Calculated properties

Within PET-OMAD-S+D3(BJ) (machine-learned potential), In2ScGaAl4N8 (Cm) is found to have a transverse wave speed c_T in a polycrystalline solid of 3.913 km s⁻¹ and an elastic-constant Debye temperature T_D of 569.1 K.
ordered Sn0.375Si0.625 (P-43m) was studied in PBEsol, where its computed largest energy gap near the Fermi level equals 0.435 eV and its computed HOMO-LUMO gap equals 0.435 eV.
Ca5ZnO6 (P2/m) was studied in HSE06@PBE, where its computed bandgap equals 4.97 eV.
CoAl2(001) (I4/mmm) (8.3 Å thin film) was studied in PBE, where its specific surface energy equals 1.68 J m-2.
GaAlS3(010) (C2/m) (5.4 Å thin film) was studied in PW91 (remark: doubtful: the cells may differ in a second way, such as a distortion that only some of them made, so their differences needn't come from the stated change), where its EA equals 4.00 eV.
An ultrathin sheet of TiS2 (P-3m1) (1 ML) was studied in optB88-vdW, where its cleaving energy equals 0.48 J m-2.
An ultrathin sheet of 3R-MoS2 (R3m) (2 ML) was studied in LDA (remark: doubtful), where its IP equals 5.56 eV. Experiment gives MoS2 (2H monolayer, P63/mmc) an ionisation energy of 6.02 eV (monolayer, UPS).
Within LDA, an ultrathin sheet of orthorhombic SiP2 (Pbam) (2 ML) is found to have a computed bandgap of 1.19 eV. When bulk SiP2 (Pbam) is measured, the optical gap is 1.89 eV (300 K, optical absorption).
An ultrathin sheet of InGa2Se3 (Cm) (1 ML) was studied in rev-vdW-DF2 (remark: doubtful), where its IP equals 5.98 eV.
An Al dopant on a Si site (site 3 of 4) in GeSi2C3 (P3m1) (dopant: Al, 6.25%) was studied in GFN1-xTB (tight binding), where its computed largest energy gap near the Fermi level equals 2.307 eV and its computed HOMO-LUMO gap equals 0.000 eV.
Within r²SCAN+D3(BJ), an ultrathin sheet of ordered WS0.5Se1.5 (C2/m) (2 ML) is found to have a cleaving energy of 0.48 J m-2.
ZrBe (C2/m) was studied in PBE (remark: doubtful: the cell and its end members may not have kept one structure), where its mixing enthalpy (reference states: Be and Zr, both in space group P63/mmc) equals 26.81 meV/atom.
A neutral vacancy on the O sublattice (site 1 of 3) in Ta2O5 (Cmmm) (biaxially strained by -1% in the (001) plane, supercell of 28 atoms, tantalum-rich) was studied in SevenNet-0 (machine-learned potential), where its E_form equals 0.93 eV.
Within PET-OMat-S (machine-learned potential), ordered NiP0.5As0.5 (C2/m) is found to have a B_0 of 145 GPa.
Within PBE, TiAl2 (Cmmm) is found to have an E_f of -0.43 eV/atom.
alpha-Nb2C(100) (Pnma) (10.9 Å thin film) was studied in PBEsol, where its specific surface energy equals 3.45 J m-2.